Computed values

* MnRuPtNi9 (space group P4mm): DFT (PBEsol) ΔEf 0.00 eV atom⁻¹
* MgW (space group Cmmm), -0.75% biaxial strain in the (001) plane: PET-OMAD-S (machine-learned potential) mean atomic volume 16.4 Å^3/atom [experiment: unstrained MgW (P2/c): volume = 32.58 Å³/atom (diffraction)]
* Cd₂ZnTe₃ (space group I4̄m2), -3% [001] uniaxial strain: DFT (PBEsol) mean strain normal to the load axis 1.213 %
* CoCu2 (space group P-3m1): DFT (PBEsol) magnetic moment 0.47 μ_B/atom
* ZrTi₃Si₈ (space group Amm2), -0.75% [100] uniaxial strain: DFT (r2SCAN) ΔE vs. the undeformed cell 0.734 meV per atom, longitudinal stress in uniaxial tension (+) or compression (−) -2.095 GPa
* Li₃EuAl₈ (space group Cmmm): PBE+U mean atomic volume 19.7 Å^3/atom
* Cd₂SeTe (space group R3̄m): DFT (PBEsol) mass per unit volume 7.331 g/cm3, ⟨dNN⟩ 2.868 Å, unit-cell edge length a 4.075 Å, c lattice constant 20.39 Å, mean Cd-site bond distance (CN = 6) 2.904 Å
* InGa₃Al₂Sb₆ (space group Cm): PET-MAD-S 1.6 (machine-learned potential) (remark: without LO-TO splitting) maximum zone-center phonon frequency (no LO-TO splitting) 318 cm⁻¹
* NbVGa₆ (space group C2/m): PET-MAD-S 1.6 (machine-learned potential) Voigt–Reuss–Hill shear modulus 75.97 GPa, E_VRH 187.0 GPa
* Ga₅P₂As₃ (space group R3m): SevenNet-l3i5 (machine-learned potential) ΔEf -0.37 eV atom⁻¹
* wurtzite CdTe (space group P6₃mc), +0.5% [11̄00] uniaxial strain: DFT (PBEsol) directionally averaged hole effective mass (harmonic mean) 0.167 m_0, ΔE vs. the undeformed cell 0.085 meV per atom, longitudinal stress in uniaxial tension (+) or compression (−) 0.203 GPa [experiment: unstrained CdTe (zincblende, F-43m): hole mass = 0.66 m_e (77 K)]
* ZrO2 (space group P42/nmc), +3% biaxial strain in the (001) plane: DFT (PBE) mean atomic volume 12.1 Å^3/atom [experiment: unstrained ZrO2 (P42/nmc): volume = 11.13 Å³/atom (diffraction)]
* MoSTe, sheet: DFT (PBEsol) work function 4.44 eV
* cubic SrTiO3 (space group Pm-3m), +2% biaxial strain in the (001) plane: GW (G0W0 from PBE) theoretical band gap 3.15 eV [experiment: unstrained SrTiO3 (cubic perovskite, Pm-3m): band gap = 3.25 eV]
* YAlO₃ (space group R3̄c), under biaxial strain of -1.5% in the (0001) plane: DFT (PBE) strain component in the direction normal to (0001) 0.762 %
* Na₂H₃CO₄F (space group P2₁/m), under biaxial strain of -1% in the (010) plane: DFT (PBEsol) electron effective mass 0.59 m_0
* SnGe₃S₄ (space group Pm): rev-vdW-DF2 theoretical band gap 0.95 eV [experiment: Ge0.75Sn0.25S (Pnma): band gap = 1.4 eV (nanostructure, diffuse reflectance)]
* Pt2GeSi (space group P4/mmm): DFT (PBE) lowest optical phonon frequency at Γ (imaginary shown as negative) -61.28 cm⁻¹
* AlGaO₃ (space group R3c), under biaxial strain of -2% in the (112̄0) plane: MACE-MPA-0 (machine-learned potential) ΔE vs. the undeformed cell 9.859 meV per atom, average of the two in-plane principal stresses (tension taken as positive) -8.730 GPa
* Hf₃ZrO₈ (space group P1): DFT (PBE) theoretical band gap 3.86 eV
* Sn₂ZrTiO₆ (space group Pmm2): DFT (r2SCAN) maximum distance from O to its first-shell neighbors 2.123 Å
* AlTaO₄ (space group P4̄m2), at 3 GPa: SevenNet-0+D3(BJ) (machine-learned potential) mean atomic volume 9.6 Å^3/atom [experiment: AlTaO4 (C2/m) at ambient pressure: volume = 11.73 Å³/atom (diffraction)]
* CdCrSeTe (space group R3m): PET-OMat-S (machine-learned potential) Voigt–Reuss–Hill shear modulus 8.89 GPa, E_VRH 24.87 GPa, elastic modulus C11 59.83 GPa, elastic modulus C12 36.97 GPa, elastic modulus C13 30.24 GPa, elastic modulus C33 53.10 GPa
* Pb₂LaTaO₆ (space group Pmm2): rVV10 ΔEf -2.41 eV atom⁻¹
* Mn₂V₈CGe₆ (space group P3̄1m): DFT (PBE) mean atomic volume 13.0 Å^3/atom
* Li₂SbNbO₆ (space group R3̄), -2% [112̄0] uniaxial strain: DFT (r2SCAN) (remark: doubtful) electron effective mass 0.74 m_0
* CdZnTe₂ (space group P3m1), +1.6% (0001) biaxial strain, out-of-plane dimension fixed: DFT (PBE) electron effective mass 0.05 m_0
* Ta3Nb3Sn2 (space group Pmm2): DFT-LDA average DOS within approximately ±0.2 eV of the Fermi level 1.184 states/eV per atom
* ZnP₂O₆ (space group Cc), +2% strain along [100], no Poisson relaxation: DFT (PBEsol) directionally averaged hole effective mass (harmonic mean) 5.186 m_0, ΔE vs. the undeformed cell 0.991 meV per atom, longitudinal stress in uniaxial tension (+) or compression (−) 1.625 GPa
* Mg₂TiGeO₆ (space group R3): RPBE ΔEf -2.45 eV atom⁻¹
* WMn₂₂B₆ (space group F4̄3m): DFT (PBE) ΔEf -0.22 eV atom⁻¹
* Se (space group P3₁21), +0.5% [0001] uniaxial strain: HSE06@PBE theoretical band gap 0.96 eV [experiment: unstrained Se (P3121): band gap = 1.74 eV]